Calculated properties

With r2SCAN, we obtain for CaBi₂O₆ (space group P3̄1m, No. 162) (under biaxial strain of -1% in the (101̄0) plane) (remark: doubtful) a hole mass (harmonic mean over directions) of 3.527 m_e.
Calculations on C₃H₅NS₂ (space group P1̄, No. 2) (pressure: 1.5 GPa) with HSE06+D3 yield a volume of 10.3 Å³/atom. Measurements on C3H5NS2 (P-1) at ambient pressure find a volume of 11.34 Å³/atom (120 K, diffraction).
Calculations on In₅GaN₅As (space group Cm, No. 8) (under biaxial strain of -2% in the (001) plane) with LDA yield a density of states within about 0.4 eV of the Fermi level of 0.076 states/eV per atom.
Calculations on Ag6PNbS8 (space group P-4m2) with SevenNet-l3i5 (machine-learned potential) yield a volume of 30.6 Å³/atom.
With TM, we obtain for Ti₂N₂Se (space group P3̄m1, No. 164) a density of states within about 0.2 eV of the Fermi level of 0.134 states/eV per atom.
With r2SCAN+SOC, we obtain for In₅AlP₄Sb₂ (space group P3m1, No. 156) a volume of 27.7 Å³/atom.
Calculations on YCr₂AlO₆ (space group R3, No. 146) (R3 ordered phase, 62% dissimilar pairs) with PBEsol (remark: not the ground state) yield a volume of 10.2 Å³/atom.
Calculations on Y₂PdMn₃Sn₄ (space group P4̄m2, No. 115) with r2SCAN (remark: doubtful: two programs disagree under PBEsol) yield a density of 6.836 g/cm³.
Calculations on Ir₂Ga₅ (space group C2/c, No. 15) with HSE12s yield a volume of 16.1 Å³/atom.
With r2SCAN+rVV10, we obtain for C₁₀H₁₄O₄Pt (space group P1̄, No. 2) (under biaxial strain of -0.5% in the (001) plane) an energy relative to the unstrained cell of 0.024 meV/atom and a mean in-plane stress, positive in tension of -0.131 GPa.
Calculations on Sc₂S₂Te (space group Immm, No. 71) (under biaxial strain of +3% in the (001) plane) with HSE06 (remark: doubtful) yield a hole mass (harmonic mean over directions) of 0.312 m_e.
Calculations on BaAg₂AlTe₄ (space group I4̄2m, No. 121) with PET-MAD-S 1.6 (machine-learned potential) yield a shear modulus (Hill average) of 13.83 GPa, a Young's modulus (Hill average) of 36.75 GPa, an elastic constant C11 of 70.19 GPa, an elastic constant C12 of 41.16 GPa, an elastic constant C13 of 22.79 GPa and an elastic constant C33 of 36.72 GPa.